InB2N3 in P63/m, No. 176, at p = 1 GPa
functional: LDA
harmonic average of the effective mass of holes over crystal directions: 1.582 m_0

Al2PAs in P-4m2, No. 115
functional: HSE06
energy difference ΔE with respect to the I-42d ordered configuration: 3.769 meV atom⁻¹

Be2Zn2STe3 in R3m, +2.25% shear strain between [11-20] and [0001]
functional: revM11
calculated direct band gap: 6.829 eV

TiS2 in P63mc
functional: HSE12s
calculated direct band gap: 1.309 eV
harmonic average of the effective mass of holes over crystal directions: 0.276 m_0

Sr2Ca2SiGe in P-4m2, No. 115
functional: PBEsol+D3
volume: 32.2 Å3/atom

Ni7V in I4/mmm, No. 139
functional: WC
mean density of states in a window of roughly ±0.2 eV centred on EF: 1.272 states/eV per atom

Pt7Zr4Ge6 in Im-3m, No. 229, at p = 2.5 GPa
functional: r2SCAN
volume: 16.7 Å3/atom

Nb2VCN2 in P-3m1, No. 164
functional: TPSS
mean density of states in a window of roughly ±0.2 eV centred on EF: 0.608 states/eV per atom

Ir8Ge in I4/mmm, No. 139
functional: PBEsol
ΔHf: 0.08 eV/atom

CsNaMgPb in Ama2
functional: PBEsol
ΔHf: -0.06 eV/atom

Au2RuMg3 in P4/mmm, No. 123
functional: HSE06
calculated bandgap energy: 0.00 eV

WHfAg2O6 in Fm-3m, No. 225
functional: HSE06
ΔHf: -1.96 eV/atom

monoclinic tetrathiafulvalene (C6H4S4)
functional: HSE06+D3(BJ)
volume: 13.4 Å3/atom
observed: volume = 13.85 Å³/atom (98 K, diffraction)

Mn3Si in Pm-3n, at 8 GPa
functional: LDA
magnetic moment: 0.27 μB/atom

Mn3MoB4 in Pm, No. 6
functional: PET-OMat-S (machine-learned potential)
ΔHf: -0.48 eV/atom

CsGeTaS5 in P-1, No. 2
functional: PBEsol
harmonic average of the effective mass of holes over crystal directions: 0.808 m_0